Computed values

Within PW91, FGaH₂ in No. 123 is found to have an energy of formation of -0.74 eV/atom.
Within WC, Li2NbAsO6 in R3 (remark: doubtful: it includes the strain energy of another functional's geometry) is found to have an energy of formation of -2.05 eV/atom.
GaSe in No. 216 was studied in r2SCAN+D3(BJ), where its energy of formation equals -0.20 eV/atom. In the lab, GaSe (P-6m2) shows a formation enthalpy of -159 kJ/mol (298 K).
Within GGA-PBEsol, AlTaW in No. 187 is found to have an energy of formation of 0.22 eV/atom.
Within r²SCAN, Mg₄N in No. 221 (remark: doubtful: it includes the strain energy of another functional's geometry) is found to have an energy of formation of -0.26 eV/atom.
InAuSb2 in P3m1 was studied in r2SCAN+rVV10, where its energy of formation equals 0.07 eV/atom.
Al₂La₃O₉Ti in No. 123 was studied in r²SCAN (remark: doubtful: it includes the strain energy of another functional's geometry), where its energy of formation equals -3.61 eV/atom.
Within PET-MAD-S 1.6+D3(BJ) (machine-learned potential), BiSbSeTe₂ in No. 160 is found to have an energy of formation of -0.29 eV/atom.
Within LDA, CaMoO₆Pb₂ in No. 225 is found to have an energy of formation of -2.22 eV/atom.
Within PET-MAD-S 1.6 (machine-learned potential), NbW₇ in No. 10 is found to have an energy of formation of -0.02 eV/atom.
Ag₂AuSn in No. 38 was studied in r2SCAN+rVV10 (remark: doubtful: it includes the strain energy of another functional's geometry), where its energy of formation equals -0.02 eV/atom.
O₂Te in No. 19 was studied in SevenNet-0 (machine-learned potential), where its energy of formation equals -1.07 eV/atom. Measurements on O2Te (P41212) find a formation enthalpy of -77.1 kcal/mol (298 K).